Simulation summary

Compound  Space group  System  Theory  Result  experimental value
stannite-type Cu2S4SnZn  -  silicon dopant on a copper site, 1 out of 8  r2SCAN  unit-cell edge length a 5.511 Å; c-axis length 10.82 Å; average distance from the impurity site to the 4 nearest atoms 2.166 Å; atomic volume change ΔΩ/Ω0 3.691 %  -
Cu3Ni2Pt  R-3m, rhombohedral  -  r2SCAN  unit-cell edge length a 5.116 Å; c-axis length 18.91 Å; calculated density 11.70 g cm⁻³; mean nearest-neighbour (NN) spacing 2.534 Å; shortest interatomic distance 2.532 Å  -
Ni3C  R-3c  -  r2SCAN  unit-cell edge length a 4.551 Å; c-axis length 12.82 Å  a = 4.553, c = 12.92 Å
L21 Ag2InSc  -  -  r2SCAN  unit-cell edge length a 6.740 Å  a = 6.72 Å (diffraction)
Cu2S4SiZn  Fmm2, orthorhombic  -  r2SCAN  unit-cell edge length a 7.386 Å; b-axis length 7.389 Å; c-axis length 10.48 Å; calculated density 4.050 g cm⁻³; mean nearest-neighbour (NN) spacing 2.208 Å; average bond length from Si to its 4 closest atoms 2.149 Å  Cu2S4SiZn (orthorhombic wurtz-stannite, Pmn21): density = 3.97 g/cm³ (calculated from X-ray cell)
Au2NiZn2  C2/m, monoclinic  -  r2SCAN  unit-cell edge length a 9.317 Å; b-axis length 2.976 Å; c-axis length 6.592 Å; calculated density 13.25 g cm⁻³; mean nearest-neighbour (NN) spacing 2.557 Å; angle β between the conventional lattice vectors a and c 126.8 deg  -
Ga2AsSb  P1  -  r2SCAN  unit-cell edge length a 4.174 Å; b-axis length 7.216 Å; c-axis length 7.231 Å  -
La2NiZn3  Pmm2  Ga substituting for Zn (next to 1 Ni and 2 Zn), 1 in 12  r2SCAN  unit-cell edge length a 3.873 Å; b-axis length 4.443 Å; c-axis length 7.649 Å; average distance from the impurity site to the 3 nearest atoms 2.544 Å; atomic volume change ΔΩ/Ω0 0.321 %  -